{"formula": "hexagonal HfZr5Al3", "sg": "P63/mcm", "xc": "r²SCAN", "formation energy per atom [eV/atom]": -0.38}
{"formula": "hexagonal Hf3CoAl3Si2", "sg": "P-62m", "xc": "r²SCAN", "elastic stiffness constant C11 [GPa]": 228, "elastic stiffness constant C12 [GPa]": 103, "elastic stiffness constant C13 [GPa]": 94.6, "elastic stiffness constant C33 [GPa]": 248, "elastic stiffness constant C44 [GPa]": 121}
{"formula": "monoclinic PbMnCr2O8", "sg": "C2/m", "xc": "r2SCAN+U shifted to the HSE06 gap", "principal index of refraction at λ = 589 nm with vibration direction 27° from c": 2.46, "refractive index at 589 nm in a direction 29° from the a axis": 2.65, "refractive index at 589 nm for light polarized along b": 2.67}
{"formula": "triclinic MgV2O2F6", "sg": "P1", "xc": "r2SCAN+U", "hole effective mass along [1−10] [m₀]": 3.6}
{"formula": "tetragonal ThSbSe", "sg": "P4/nmm", "xc": "r2SCAN+rVV10", "small-sphere absorption in water over the 400–700 nm range [μm²/μm³]": 14, "small-sphere absorption in water over the 700–1350 nm range [μm²/μm³]": 8.5}
{"formula": "hexagonal Cu2Au3Zn3", "sg": "P-62m", "xc": "r²SCAN", "reflectance at 450 nm [%]": 60, "reflectance at 550 nm [%]": 65, "reflectance at 633 nm [%]": 63, "reflectance at 650 nm [%]": 63}
{"formula": "orthorhombic PdAuGa3", "sg": "Immm", "xc": "r²SCAN", "4d-projected local density of states at the Fermi level per eV per palladium atom": 0.15, "5d-projected local density of states at the Fermi level per eV per gold atom": 0.080, "4s-projected local density of states at the Fermi level per eV per gallium atom": 0.093, "4p-projected local density of states at the Fermi level per eV per gallium atom": 0.29}
{"formula": "MoCo5", "sg": "P-62m", "xc": "r²SCAN", "color coordinate L*": 83, "a* (CIELAB colour)": 0.00, "b* coordinate in CIELAB colour space": -1, "CIELAB chroma": 1}
{"formula": "orthorhombic TiO2", "sg": "Pnma", "xc": "r²SCAN", "electron mass parallel to the b-axis [m₀]": 2.0, "conduction-band effective mass along c [m₀]": 6.5, "electron effective mass along the a axis [m₀]": 21, "experiment": "TiO2 (anatase, I41/amd): electron mass = 1 m_e (single crystal), electron mass = 1 m_e (smallest effective mass, slightly oxygen-deficient)"}
{"formula": "monoclinic Y6P2Te3Se", "sg": "C2/m", "xc": "r2SCAN+rVV10", "N(E_F) with SOC [per eV per atom]": 0.32}
{"formula": "CaTiV(PO4)3", "sg": "Cc", "xc": "r2SCAN+U", "distance to the convex hull [meV atom⁻¹]": 0.0, "crystal density [g/cm^3]": 3.05}
{"formula": "tetragonal Mn2P", "sg": "P4/nmm", "xc": "r²SCAN", "volume per atom [Å³ per atom]": 12.7, "experiment": "Mn2P (P-62m): volume = 12.26 Å³/atom (diffraction)"}
{"formula": "monoclinic Cu3Ti(PO4)4", "sg": "Pm", "xc": "r²SCAN", "total magnetic moment per atom [μB/atom]": 0.00}
{"formula": "monoclinic SrLa7Cu4Sn4O24", "sg": "Pm", "xc": "r²SCAN", "V_zz(Sr) [×10²¹ V/m²]": -8.62, "EFG asymmetry parameter η at the Sr site": 0.92, "modulus of the strontium nuclear quadrupole coupling e²Qq/h [MHz]": 63.5, "highest pure quadrupole resonance frequency of strontium [MHz]": 9.82}
{"formula": "orthorhombic Zr3NbRu4", "sg": "Pmmm", "xc": "r²SCAN", "4d-projected local density of states at the Fermi level per eV per zirconium atom": 0.27, "4d-projected local density of states at the Fermi level per eV per niobium atom": 0.79, "4d-projected local density of states at the Fermi level per eV per ruthenium atom": 0.53}
{"formula": "orthorhombic La2Co5Ga4", "sg": "Fmmm", "xc": "r²SCAN", "volume per atom [Å³ per atom]": 17.2}